With MACE-MPA-0 (machine-learned potential), we obtain for Ga2Al6N6AsP (space group Cm) (+3% strain applied along the [100] axis) a volume of 13.4 A^3/atom. With DFT (r2SCAN), we obtain for Ru3Si (space group Fm-3m) (remark: doubtful) a volume of 13.5 A^3/atom. Experiment gives C4H8N2S2 (C2/c) a volume of 9.57 Å³/atom (273 K, diffraction). With PET-MAD-S 1.6+D3(BJ) (machine-learned potential), we obtain for C4H8N2S2 (space group C2/c) a volume of 9.3 A^3/atom. Calculations on RhPtAg2Al4 (space group P4mm) with hybrid DFT (HSE06) yield a volume of 15.1 A^3/atom. Calculations on FePtSi (space group P63/mmc) with DFT (r2SCAN) yield a volume of 13.4 A^3/atom. Measurements on unstrained ZnTe (P63mc) find a volume of 27.59 Å³/atom (diffraction). Calculations on wurtzite ZnTe (-0.8% (10-10) biaxial strain) with bond-order (force field) yield a volume of 27.2 A^3/atom. With PET-OMat-S (machine-learned potential), we obtain for TiF3Cl (space group Pm-3m) a volume of 12.8 A^3/atom. Calculations on ScV2Al4 (space group I4/mmm) (at 8 GPa) with DFT (r2SCAN) yield a volume of 15.0 A^3/atom. With DFT (PBEsol), we obtain for OsGaO4 (space group P21/c) (-0.5% (100) biaxial strain) a volume of 10.4 A^3/atom. Calculations on Cd2STe (space group I-42d) with Stillinger-Weber (force field) yield a volume of 29.1 A^3/atom. Calculations on YbCo2O4 (space group P2/m) with DFT (PBEsol) yield a volume of 11.2 A^3/atom. Calculations on ordered Sc0.5Al2.5BN4 (space group P3m1) with DFT (PBEsol) yield a volume of 9.8 A^3/atom.